crystal; space group; system; functional; remark; result; observed
rhombohedral LuGa2AlS6; R3; -; WC; doubtful: it includes the strain energy of another functional's geometry; formation energy from the elements -1.06 eV/atom; -
cubic lead fluoride (PbF2); Fm-3m; sheared by +1.5% between the [110] and [001] axes; DFT-PBE; -; "elastic strain energy 0.248 meV/atom; shearing stress 0.302 GPa"; -
fluorite-type magnesium fluoride; Fm-3m; -; DFT-HSE06; -; calculated direct gap E_g,dir 9.411 eV; MgF2 (P42/mnm): optical gap 11.8 eV (single crystal)
orthorhombic MnCoNi2B2; Fmm2; -; rVV10; -; formation energy from the elements -0.21 eV/atom; -
monoclinic TiPtS4; C2/m; at 3 GPa; DFT (LDA); -; near-Fermi-level density of states (DOS, window half-width ≈ 0.4 eV) 0.443 states/eV per atom; -
rhombohedral ordered CdSe0.5Te0.5; R3m; -; DFT-PBE; -; average volume per atom 32.9 Å³ per atom; -
orthorhombic TaTi3Si4; Pmmm; under biaxial strain of +3% in the (001) plane; PET-MAD-S 1.6 (machine-learned potential); -; "elastic strain energy 16.74 meV/atom; average in-plane normal stress (+ tensile, − compressive) 5.917 GPa"; -
trigonal TiZrMo4N6; P3m1; -; DFT-PBE; -; calculated band-gap energy 0.00 eV; -
cubic WNbMo2; Fm-3m; -; DFT-PBE; -; bulk elastic modulus 249 GPa; -
Ti3IrSi4; Pm; -; DFT-PBEsol; -; average volume per atom 14.1 Å³ per atom; -
orthorhombic MnFeCoNi5; Pmm2; under biaxial strain of +3.6% in the (001) plane; MEAM (force field); -; average volume per atom 11.6 Å³ per atom; -
trigonal HfTaVTe6; P3m1; -; DFT (LDA); doubtful: it includes the strain energy of another functional's geometry; formation energy from the elements -0.46 eV/atom; -
Hg-1223 (HgBa2Ca2Cu3O8); -; (100) in-plane biaxial strain of +1.5%, no out-of-plane cell relaxation; CHGNet 0.3.0 (machine-learned potential); -; "elastic strain energy 2.933 meV/atom; average in-plane normal stress (+ tensile, − compressive) 1.860 GPa"; -
tetragonal Cs2SnCdI6; P4/m; under biaxial strain of -0.75% in the (100) plane; HSE06@PBE; -; calculated band-gap energy 1.11 eV; -
tetragonal zirconia (ZrO2); P42/nmc; at 1.5 GPa; DFT-PBEsol; without LO-TO splitting; ω_max(Γ) 648 cm^-1; ZrO2 (tetragonal, P42/nmc) at ambient pressure: highest zone-centre phonon 648 cm⁻¹ (powder, Raman spectroscopy)
SrSn6N8; Imm2; -; GLLB-SC; doubtful; hole conductivity effective mass (directional harmonic mean) 2.816 mₑ; -
ordered Mo0.25W0.75Se2; -; isolated sheet, +1% equibiaxial in-plane strain; HSE06@PBE; -; calculated direct gap E_g,dir 1.840 eV; -
monoclinic In5BN3P3; Cm; -; r2SCAN+SOC; -; near-Fermi-level density of states (DOS, window half-width ≈ 0.4 eV) 0.094 states/eV per atom; -
Zn4Se3Te; P3m1; -; DFT-PBEsol; -; "length of lattice vector a 4.058 angstrom; c lattice constant 13.34 angstrom; D_calc 5.466 g/cm^3; nearest-neighbor distance averaged over all atoms 2.463 angstrom"; -
ZnCuO2; P4/mmm; -; DFT-PBE; -; average volume per atom 10.4 Å³ per atom; -
trigonal Ga3N2P; P3m1; under biaxial strain of -2% in the (0001) plane; DFT-PBEsol; -; "near-Fermi-level density of states (DOS, window half-width ≈ 0.4 eV) 0.077 states/eV per atom; elastic strain energy 10.35 meV/atom; average in-plane normal stress (+ tensile, − compressive) -5.633 GPa"; -
rutile titanium dioxide; P42/mnm; under uniaxial strain of +1% in the [001] direction; GW (G0W0 from LDA); -; calculated band-gap energy 3.15 eV; unstrained TiO2 (rutile, P42/mnm): band gap 3.0 eV
rhombohedral ordered In1.5Al0.5O3; R-3; ordering with R3 symmetry, 12% of pairs unlike; MACE-MPA-0 (machine-learned potential); -; bulk elastic modulus 167 GPa; -
orthorhombic CdZn3Se3Te; Pmm2; -; DFT-PBE; -; formation energy from the elements -0.61 eV/atom; -